When a neutral Y-on-In antisite defect (site 1 of 2) in KYIn2Br6 (space group R3) (30-atom simulation cell) is calculated with hybrid DFT (HSE06), the calculated maximum gap around the Fermi energy is 2.091 eV, the calculated gap between the highest occupied and lowest unoccupied levels is 0.061 eV, the net spin magnetization integrated over the cell is 2 Bohr magnetons and the maximum spin magnetic moment on a single atom is 0.458 Bohr magnetons.

We ran DFT (r2SCAN) on Te at the P position (site 2 of 3) in SrP2 (space group P21/c) (1 in every 24 substituted) and found that its calculated maximum gap around the Fermi energy is 0.318 eV and its calculated gap between the highest occupied and lowest unoccupied levels is 0.000 eV. In experiments on undoped SrP2 (P21/c), the band gap is 1.3 eV (UV-vis spectroscopy).

We ran TASK on MgIn2Se4 (magnesium indium selenide) (space group Fd-3m) and found that its calculated maximum gap around the Fermi energy is 2.179 eV and its calculated gap between the highest occupied and lowest unoccupied levels is 2.179 eV.

We ran hybrid DFT (HSE06) on Nb at the Sn position in lanthanum stannate pyrochlore (1 in every 8 substituted) and found that its calculated maximum gap around the Fermi energy is 3.183 eV, its calculated gap between the highest occupied and lowest unoccupied levels is 1.213 eV, its net spin magnetization integrated over the cell is 1 Bohr magnetons and its maximum spin magnetic moment on a single atom is 0.577 Bohr magnetons. When undoped La2Sn2O7 (pyrochlore, Fd-3m) is measured, the band gap is 4.3 eV.

We ran DFT-PBEsol on P at the S position (site 5 of 6) in Mg3CdZn2S6 (space group R3m) (1 in every 18 substituted) (remark: doubtful: it relaxed to a cell whose proportions differ from the given one's by over 8%) and found that its calculated maximum gap around the Fermi energy is 1.312 eV and its calculated gap between the highest occupied and lowest unoccupied levels is 0.000 eV.

We ran DFT (LDA) on a neutral In-on-Al antisite defect in InGaAl2N4 (space group I-42m) (40-atom simulation cell) and found that its calculated maximum gap around the Fermi energy is 1.894 eV and its calculated gap between the highest occupied and lowest unoccupied levels is 1.894 eV.

We ran DD-r2SCANH on Sc at the Ga position in Ga2Te5 (digallium pentatelluride) (space group I4/m) (1 in every 8 substituted) and found that its calculated maximum gap around the Fermi energy is 1.608 eV and its calculated gap between the highest occupied and lowest unoccupied levels is 1.608 eV. In the lab, Ga2Te5 (I4/m) shows a smallest direct gap of 1.36 eV (film, optical absorption corrected for scattering).

We ran hybrid DFT (HSE06) on Cl at the O position (site 3 of 3) in La2CrO6 (space group C2/c) (1 in every 24 substituted) and found that its calculated maximum gap around the Fermi energy is 2.266 eV, its calculated gap between the highest occupied and lowest unoccupied levels is 2.266 eV, its net spin magnetization integrated over the cell is 1 Bohr magnetons and its maximum spin magnetic moment on a single atom is 0.832 Bohr magnetons. As measured, undoped La2CrO6 (C2/c) has a band gap of 2.39 eV (powder, diffuse reflectance absorption edge).

We ran DFT (LDA) on a neutral Bi monovacancy in SrAgBiSe3 (space group P21/m) (24-atom simulation cell) and found that its calculated maximum gap around the Fermi energy is 1.265 eV and its calculated gap between the highest occupied and lowest unoccupied levels is 0.000 eV.

When Mg at the Sc position in LaScO3 (lanthanum scandium oxide) (space group P-6m2) (1 in every 12 substituted) is calculated with DFT (r2SCAN), the calculated maximum gap around the Fermi energy is 2.087 eV and the calculated gap between the highest occupied and lowest unoccupied levels is 0.000 eV. As measured, undoped LaScO3 (Pnma) has a band gap of 6.0 eV (onset of optical conductivity).

When P at the Bi position in Bi2MoO6 (space group P42/mnm) (1 in every 8 substituted) is calculated with DFT (LDA), the calculated maximum gap around the Fermi energy is 0.797 eV and the calculated gap between the highest occupied and lowest unoccupied levels is 0.797 eV. In the lab, undoped Bi2MoO6 (orthorhombic Aurivillius, Pca21) shows a band gap of 2.56 eV (powder, UV-vis diffuse reflectance).

We ran hybrid DFT (HSE06) on Eu at the La position (site 1 of 2) in cubic lanthanum sesquioxide (space group Ia-3) (1 in every 16 substituted) (remark: doubtful) and found that its calculated maximum gap around the Fermi energy is 3.602 eV. Experimentally, La2O3 (C-form, Ia-3) has an optical gap of 5.6 eV (film, onset of strong absorption, UV absorption edge).

We ran hybrid DFT (HSE06) on cubic CaSiO3 perovskite (space group Pm-3m) and found that its calculated maximum gap around the Fermi energy is 5.897 eV and its calculated gap between the highest occupied and lowest unoccupied levels is 5.897 eV.

We ran revM06 on SiGe (space group P63mc) and found that its calculated maximum gap around the Fermi energy is 2.097 eV and its calculated gap between the highest occupied and lowest unoccupied levels is 2.097 eV. In the lab, Si0.5Ge0.5 (alloy, amorphous) shows an optical gap of 1.45 eV (film, hydrogenated a-Si,Ge:H, about 50 at.% Ge, glow discharge, Tauc plot).

We ran DD-RSH-CAM on a neutral O monovacancy (site 5 of 10) in HfWO5 (space group Pm) (28-atom simulation cell) (remark: doubtful: the moment doesn't fit the electron count, so bands are partly filled on this k-mesh) and found that its calculated maximum gap around the Fermi energy is 1.426 eV, its calculated gap between the highest occupied and lowest unoccupied levels is 0.000 eV, its net spin magnetization integrated over the cell is 1 Bohr magnetons and its maximum spin magnetic moment on a single atom is 0.912 Bohr magnetons.

When a neutral Cs monovacancy in Cs2NaYCl6 (dicesium sodium yttrium hexachloride) (space group Fm-3m) (30-atom simulation cell) is calculated with DFT (r2SCAN) (remark: doubtful: the moment doesn't fit the electron count, so bands are partly filled on this k-mesh), the calculated maximum gap around the Fermi energy is 5.689 eV and the calculated gap between the highest occupied and lowest unoccupied levels is 0.000 eV.